compound  symmetry  system  method  remark  result  observed
AgSnBi  F-43m  -  HSE12+SOC  doubtful: the k-mesh, or the interpolation on it, may be too coarse  density of states within about 0.4 eV of the Fermi energy 0.388 states/eV per atom  -
AuCu5Co4Hf6  Amm2  at 8 GPa  OFR2  -  density of states within about 0.4 eV of the Fermi energy 0.698 states/eV per atom  -
Al6N3P2As  Pmm2  at 8 GPa  rMS-RPBEl  -  density of states within about 0.4 eV of the Fermi energy 0.109 states/eV per atom  -
Lu5TiZn6  Immm  -  HSE06  -  density of states within about 0.4 eV of the Fermi energy 0.477 states/eV per atom; spin polarization near EF -3.62 %; maximum spin magnetic moment on a single atom 1.575 Bohr magnetons  -
pentaniobium trisilicide  I4/mcm  +3% uniaxial strain along [100]  r2SCAN  -  density of states within about 0.4 eV of the Fermi energy 0.407 states/eV per atom; strain-induced change in total energy 14.86 meV per atom; σ (uniaxial, tension positive) 9.639 GPa  -
Fe2WNb3  P4/mmm  spins ferromagnetic  SCAN  -  density of states within about 0.4 eV of the Fermi energy 0.757 states/eV per atom; spin polarization near EF 19.11 %; maximum spin magnetic moment on a single atom 1.989 Bohr magnetons  -
AlTlCu2Se4  Aem2  -  TM  -  density of states within about 0.4 eV of the Fermi energy 0.171 states/eV per atom  -
Ga2Al4N3As3  P3m1  -  r2SCAN  -  density of states within about 0.4 eV of the Fermi energy 0.061 states/eV per atom  -
Al3NiCoIrZr3  P-62c  -  PBEsol  -  density of states within about 0.4 eV of the Fermi energy 0.543 states/eV per atom; energy relative to the P-6 ordering 4.506 meV per atom  -
manganese mononitride  I4/mmm  -2% biaxial strain in the (100) plane  HSE06  -  density of states within about 0.4 eV of the Fermi energy 0.211 states/eV per atom; maximum spin magnetic moment on a single atom 3.483 Bohr magnetons  unstrained MnN (theta-MnN, tetragonally distorted NaCl type, I4/mmm): ordered moment = 3.3 μB (for Mn, 300 K, neutron powder diffraction)
MnFe3N4  Pc  -  PBEsol  -  density of states within about 0.4 eV of the Fermi energy 0.732 states/eV per atom  -
AlIn2Sb3  Imm2  -2% uniaxial strain along [100]  HSE06  -  density of states within about 0.4 eV of the Fermi energy 0.293 states/eV per atom  -